At the DFT-PBEsol level, Ni2FeTe4 [C2/m] ((001) in-plane biaxial strain of +2%) (remark: without LO-TO splitting) shows a top optical phonon of 206 cm-1.

At the DFT-HSE06 level, ZnCd4S2Te3 [R3m] (remark: without LO-TO splitting) shows a top optical phonon of 306 cm-1.

According to DFT-r2SCAN, Tl2AgRhH6 [P-3m1] (remark: without LO-TO splitting) has a top optical phonon of 1844 cm-1.

According to SevenNet-l3i5 (machine-learned potential), Ir2TaSc [Pm] (remark: without LO-TO splitting) has a top optical phonon of 192 cm-1.

At the MACE-MPA-0+D3(BJ) (machine-learned potential) level, Pt3HfS8 [P-3m1] ((0001) in-plane biaxial strain of -3%) (remark: without LO-TO splitting) shows a top optical phonon of 348 cm-1.

According to DFT-HSE06, Pt5Mn [Cmmm] (remark: without LO-TO splitting) has a top optical phonon of 220 cm-1.

At the N12 level, InKO2 [P63/mmc] ((11-20) in-plane biaxial strain of -1%) (remark: without LO-TO splitting) shows a top optical phonon of 509 cm-1.

At the PET-OMAD-S+D3(BJ) (machine-learned potential) level, SnBrI3 [P21] (P = 2 GPa) (remark: without LO-TO splitting) shows a top optical phonon of 260 cm-1.

According to DFT-HSE06, CaSr2BaSe4 [P2/m] (remark: without LO-TO splitting) has a top optical phonon of 187 cm-1.

According to MACE-MPA-0 (machine-learned potential), Mg3ZnSr3Si2 [P-62m] (remark: without LO-TO splitting) has a top optical phonon of 215 cm-1.

According to DFT-PBEsol, MgTe [Pmmn] (remark: without LO-TO splitting) has a top optical phonon of 289 cm-1.

According to PET-OMat-S (machine-learned potential), AlCu2Hf [Fm-3m] (with the lattice vectors of TiCu2Al) (remark: without LO-TO splitting) has a top optical phonon of 296 cm-1.

According to PET-OMat-S (machine-learned potential), Si7Ge9 [P3m1] (+2.4% uniaxial strain along [0001]) (remark: without LO-TO splitting) has a top optical phonon of 462 cm-1.

According to DFT-r2SCAN, MgPd3Pt2 [P-3m1] (on the lattice of MgPd3Ag2) (remark: without LO-TO splitting) has a top optical phonon of 243 cm-1.

According to DFT-PBEsol, Hg2Cd5S6Se [Imm2] (uniaxially strained by +2% along [100]) (remark: without LO-TO splitting) has a top optical phonon of 277 cm-1.

According to DFT-PBEsol, Sn5S2Se2Te [R3m] (+1.2% biaxial strain in the (10-10) plane) (remark: without LO-TO splitting) has a top optical phonon of 209 cm-1.

According to DFT-r2SCAN, ε-Co3N (remark: doubtful; without LO-TO splitting) has a top optical phonon of 554 cm-1.

At the optPBE-vdW level, MgPtPd2 [P4/mmm] (+1% biaxial strain in the (001) plane) (remark: without LO-TO splitting) shows a top optical phonon of 248 cm-1.

At the PET-OMAD-S (machine-learned potential) level, GeSi4C [Cm] (remark: without LO-TO splitting) shows a top optical phonon of 717 cm-1.

At the DFT-r2SCAN level, orthorhombic perovskite InBiO3 [Pna21] ((010) in-plane biaxial strain of +1.5%) (remark: without LO-TO splitting) shows a top optical phonon of 585 cm-1.

According to PET-OMAD-S (machine-learned potential), Zn7MgS6Se2 [P3m1] (remark: without LO-TO splitting) has a top optical phonon of 398 cm-1.

According to DFT-r2SCAN, beta-PbO2 [P42/mnm] (+0.75% uniaxial strain along [100]) (remark: without LO-TO splitting) has a top optical phonon of 638 cm-1. Experiment gives unstrained PbO2 (P42/mnm) a highest zone-centre phonon of 653 cm⁻¹ (Raman).

According to r2SCAN+D3(BJ), ZrHf2S2Se4 [C2/m] ((001) in-plane biaxial strain of -1%) (remark: without LO-TO splitting) has a top optical phonon of 313 cm-1.

According to PET-OMAD-S (machine-learned potential), Ti5NbC3 [P31m] (remark: without LO-TO splitting) has a top optical phonon of 672 cm-1.